DFT results

compound & symmetry & system & experiment & functional & remark & result \\
\hline
tetragonal Li2CdSiS4 & I-4 & substitutional vanadium on the Si site, on 1 of 4 sublattice sites & undoped Li2CdSiS4 (Pmn21): band gap = 3.76 eV & HISS & doubtful & calculated largest energy gap near the Fermi level 2.717 eV \\
orthorhombic SrYCuSeTe2 & Cmcm & - & - & DFT-r2SCAN & - & median optical transition energy 4.557 eV \\